[HSEsol] cesium silver tungsten selenide CsAgWSe4 in #82: volume = 30.4 Å³ per atom
[HSE06] NaMn2AlO6 in C2/m: theoretical band-gap energy = 4.13 eV
[r2SCAN] indium aluminum selenide InAlSe3 in #9: mass density = 4.59 g/cm³, decomposition energy ΔEd (compound minus competing phases) = 16 meV per atom, atomization energy per atom = 3.56 eV/atom
[a learned potential, which relaxed it where DFT didn't] LiTbAl6 in Fm-3m: volume from machine-learning force field relaxation without DFT refinement = 17.93 Å³ per atom, ML-potential formation energy at its own relaxed geometry = -0.239 eV/atom, MLIP E_hull (MLIP-relaxed structure) = 42 meV per atom
[PBE] MgAg5Ga3 intermetallic in #167: shear modulus of elasticity = 14 GPa, E-modulus = 40 GPa
[r2SCAN] potassium iron sulfide K2Fe5S6 in #22: maximum local moment m_max = 3.09 μB, μ0M = 0.00 T, E(lowest non-FM order) − E(FM) = -204 meV per magnetic atom
[r2SCAN+U] potassium cobalt oxide K2CoO3 in #44: maximum local moment m_max = 2.89 μB, μ0M = 0.00 T, E(lowest non-FM order) − E(FM) = -150 meV per magnetic atom
[r2SCAN] Pd6As2Se11 in #1: mass density = 5.79 g/cm³, atomization energy per atom = 3.35 eV/atom
[r2SCANh] half-Heusler NaMgP: theoretical minimum direct band gap = 2.65 eV, mass density = 2.06 g/cm³, decomposition energy ΔEd (compound minus competing phases) = 94 meV per atom
[r2SCAN+U+rVV10] VSBr3 in #35: formation energy = -0.60 eV/atom
[r2SCAN+rVV10] platinum tin telluride Pt2SnTe2 in #12: formation energy = -0.41 eV/atom
[G0W0 with the Bethe-Salpeter equation (from r2SCAN)] potassium magnesium chloride KMgCl3 in #127: energy of the lowest-lying direct excitonic state at the G₀W₀+BSE level = 7.53 eV, theoretical binding energy of the exciton associated with the optical gap = 0.84 eV
[r2SCAN] magnesium cobalt silicide MgCoSi in #62: magnetization M = 0.00 μB/atom
[r2SCAN] scandium nickel copper silicide Sc3NiCuSi in #38, non-spin-polarized: volume = 17.4 Å³ per atom
[r2SCAN] lanthanum nickel oxide La2Ni2O5 in #55: magnetization M = 0.00 μB/atom
[r2SCAN] r-BS in #166: volume = 14.5 Å³ per atom
[HSE06] cesium potassium tin iodide CsKSnI6 in #8: theoretical minimum direct band gap = 1.15 eV
[r2SCAN+rVV10] Cs5I4Br in Imm2: theoretical band-gap energy = 4.35 eV
[r2SCAN+rVV10] V2O3H(OH)2 in C2/m: formation energy = -1.95 eV/atom
[r2SCAN] actinium tantalum oxide AcTaO4 in #36: volume = 14.2 Å³ per atom
[PBE] Li3Tm intermetallic in #225 (remark: 4f moments left out): magnetization M = 0.00 μB/atom
[r2SCAN+rVV10] MnTe2 in Pnnm: bulk modulus B = 40 GPa [experiment: bulk modulus 36 GPa (marcasite)]
[r2SCAN] cobalt osmium arsenide CoOsAs4 in #12: magnetization M = 0.00 μB/atom
[HSEsol] potassium copper titanium sulfide K2Cu2TiS4 in #132: theoretical band-gap energy = 2.54 eV [experiment: band gap 2.04 eV (optical absorption)]
[r2SCAN] NbSiSb in #129: magnetization M = 0.00 μB/atom
[r2SCAN] Ta3ReS6 in Pm: bulk modulus B = 103 GPa
[r2SCAN+rVV10] sodium cadmium selenide Na2CdSe2 in #72: shear modulus of elasticity = 11 GPa, E-modulus = 30 GPa
[r2SCAN] lithium zinc arsenide LiZnAs in #186: formation energy = -0.59 eV/atom
[r2SCAN+U] cobalt aluminum oxide CoAl3O6 in #148: shear modulus of elasticity = 163 GPa, E-modulus = 404 GPa
[r2SCAN] barium zinc silicide BaZnSi in #129: mass density = 4.97 g/cm³, decomposition energy ΔEd (compound minus competing phases) = 57 meV per atom, atomization energy per atom = 3.14 eV/atom, density of states at the Fermi level = 0.12 per eV per atom
[PBE] molybdenum beryllium boride MoBe2B in #166: bulk modulus B = 206 GPa
[PBEsol+DMFT at 600 K with a fixed double counting] LiFePt2 intermetallic in #123, double counting: fixed, kelvin: 600: magnetic-ion contribution to the states at the poorer edge of the DMFT gap (0 if there is no gap or a wide band sets it) = 0.0 %